[PBEsol+DMFT] MgCoCrS4 (Imma): maximum dynamically screened moment of a d shell in the paramagnetic state = 3.105 Bohr magnetons, highest instantaneous on-site magnetic moment of the d electrons = 3.317 Bohr magnetons
[DFT (PBEsol)] LiAg3Ru2O6 (C2/m), (010) surface, slab thickness = 13.3 Å (remark: doubtful: the cell isn't fully relaxed): net spin moment = 0.13 Bohr magnetons per atom
[r2SCAN meta-GGA] Sr3Ca2Sb3 (P63/mcm), neutral antisite strontium on the calcium sublattice, cell size N_atoms = 32: avg. 1NN radial relaxation around the defect (+ outward, − inward) = 0.032 Å, largest atomic shift in the host crystal = 0.050 Å
[HSE06 hybrid DFT] BaTiO3 (C2/m), (001) surface, slab thickness = 12.1 Å: calculated band gap Eg = 5.09 eV; vs experimental value: bulk BaTiO3 (phase not stated): band gap = 3.41 eV (polycrystal, thermal gap extrapolated to 0 K from high-temperature redox enthalpies, high-temperature equilibrium conductivity)
[HSE06 hybrid DFT] In2BSb3 (I-4m2), sulfur-for-antimony substitution (next to 2 B), site fraction 1/15 (remark: doubtful: a missing or small moment may come from starting with too little spin, or none): near-Fermi-level density of states (DOS, window half-width ≈ 0.4 eV) = 0.122 states/eV per atom
[HSE06 hybrid DFT] Hf2ZrN2 (R3m), (11-20) surface, slab thickness = 9.6 Å (remark: doubtful: it includes the strain energy of another functional's geometry): surface energy per unit area = 2.35 J m⁻²
[HSE03] Gadox (Gd2O2S), (11-20) surface, slab thickness = 5.7 Å: calculated band gap Eg = 2.65 eV; vs experimental value: bulk Gd2O2S (P-3m1): optical gap = 4.6 eV (roughly, at an unstated temperature)
[HSE06 hybrid DFT] SrMg2PtIn (I4mm), (100) surface, 10.9 Å film: calculated band gap Eg = 0.00 eV
[HLE17] Al3B3P4As2 (Cm), cadmium-for-aluminum substitution (site 1 of 3), site fraction 1/6: calculated maximum bandgap in the neighbourhood of the Fermi energy = 0.542 eV, calculated gap between the highest occupied and lowest unoccupied levels = 0.000 eV
[B3PW91] ordered Cd0.75Zn0.25O (Cmmm): calculated band gap Eg = 1.22 eV; vs experimental value: Cd0.75Zn0.25O (alloy, Fm-3m): optical gap = 2.8 eV
[DFT-LDA] ordered Hf0.8Zr0.2S0.8Se1.2 (Cm) (remark: doubtful: it includes the strain energy of another functional's geometry): formation energy = -1.46 eV atom⁻¹
[rMS-RPBEl] Nb, (001) film, about 14 Å thick, with Ti for the outermost Nb: near-Fermi-level density of states (DOS, window half-width ≈ 0.2 eV) = 1.034 states/eV per atom, spin polarisation near the Fermi level = 10.89 %, largest atomic spin magnetic moment = 1.039 Bohr magnetons
[DFT (PBEsol)] EuCl2 (Pnma), neutral vacancy on the chlorine sublattice (3-fold site), cell size N_atoms = 24: avg. 1NN radial relaxation around the defect (+ outward, − inward) = 0.005 Å, largest atomic shift in the host crystal = 0.087 Å
[r2SCAN meta-GGA] PdNi3 (C2/m), (010) surface, slab thickness = 6.4 Å: WF = 4.39 eV
[rVV10] ordered WS1.5Te0.5 (Cm), atomically thin sheet, 3 ML (remark: doubtful): WF = 5.80 eV
[HSEsol] AlSiCN (P3m1), (11-20) surface, slab thickness = 10.8 Å (remark: doubtful: it includes the strain energy of another functional's geometry): surface energy per unit area = 2.77 J m⁻²